First-principles data

| Formula | Space group | Case | Method | Remark | Result | experiment |
|---|---|---|---|---|---|---|
| Mn2FeInN | P4/mmm | neutral Fe vacancy, 30-atom cell, from the pure elements | r2SCAN+rVV10 | doubtful: it includes the strain energy of another functional's geometry | formation energy 0.32 eV | - |
| In6N2P3Sb | Pm | Si substituting for P (site 2 of 3), 1 in 6 | optB88-vdW | - | density of states within about 0.4 eV of the Fermi level 0.199 states/eV per atom | - |
| paramelaconite (Cu<sub>4</sub>O<sub>3</sub>) | - | Cl substitutional on O (Cl<sub>O</sub>) (site 1 of 2), 1 of 12 replaced | r2SCAN+D3(BJ)-ATM | - | substitution energy 2.60 eV | - |
| HfCaO<sub>3</sub> | R-3, No. 148 | - | AM05 | doubtful: it includes the strain energy of another functional's geometry | formation energy -3.45 eV/atom | HfCaO3 (Pnma): formation enthalpy = -433 kcal/mol (298 K) |
| Bi<sub>2</sub>Li<sub>3</sub>La<sub>3</sub>Sb<sub>2</sub> | I-4, No. 82 | - | r²SCAN | - | formation energy -0.97 eV/atom | - |
| Fe<sub>3</sub>Si | Fm-3m, No. 225 | In substitutional on Si (In<sub>Si</sub>), doped with 12.5% indium | mBEEF | doubtful: the cells may be in different spin or electronic states, so their differences needn't come from the stated change | net spin moment of the cell 49.02 μB; largest spin moment on one atom 2.558 μB | - |
| ZrMoSi | Pnma | (100) surface, 3.5 Å film | PBEsol+DMFT | - | largest lasting moment of a d shell in the paramagnet 0.139 μB; largest instantaneous moment of a d shell 1.792 μB; mass enhancement of the quasiparticles 1.069 | - |
| IrMoZrHf | F-43m, No. 216 | neutral Mo on the Hf site (Mo<sub>Hf</sub>), 32-atom supercell, elemental reference states | GGA-PBEsol | - | formation energy 0.69 eV | - |
| ZnCu<sub>2</sub>Pd<sub>9</sub> | P4/mmm, No. 123 | - | r²SCAN | - | density of states within about 0.4 eV of the Fermi level 0.858 states/eV per atom | - |
| BiHfMg | I4/mmm, No. 139 | - | HSE | - | elastic constant C33 127.7 GPa; elastic constant C44 26.15 GPa; Poisson's ratio (Hill average) 0.285 | - |
| Mo<sub>15</sub>Nb | Pm-3m, No. 221 | neutral Nb on the Mo site (Nb<sub>Mo</sub>) (site 2 of 4), 32-atom supercell | HSE | - | density of states within about 0.4 eV of the Fermi level 0.413 states/eV per atom | - |
| WNb<sub>4</sub>TiC<sub>4</sub> | P-1, No. 2 | neutral Nb vacancy defect (Vac<sub>Nb</sub>) (site 2 of 2), 30-atom supercell | SCAN+rVV10 | - | density of states within about 0.4 eV of the Fermi level 0.373 states/eV per atom | - |
| LaNbO4 | P2/c | neutral La vacancy, 24-atom cell | GGA-PBEsol | - | calculated widest gap near the Fermi level 2.470 eV; calculated gap between filled and empty levels 0.382 eV | undoped LaNbO4 (monoclinic fergusonite, C2/c): band gap = 4.35 eV (powder, UV-vis diffuse reflectance) |
| PdSr<sub>3</sub>P<sub>4</sub> | Immm, No. 71 | (100) facet, 11.5 Å thick | r2SCAN+SOC | doubtful: it includes the strain energy of another functional's geometry | surface energy 1.05 J/m2 | - |
| Nb<sub>9</sub>Te<sub>16</sub>Se<sub>2</sub> | Cm, No. 8 | dopants on mutually distant sites | HSE | - | density of states within about 0.4 eV of the Fermi level 0.343 states/eV per atom | - |
| MoW<sub>7</sub>Nb<sub>2</sub>Ta<sub>2</sub> | P3m1, No. 156 | - | r2SCAN+SOC | - | density of states within about 0.4 eV of the Fermi level 0.464 states/eV per atom | - |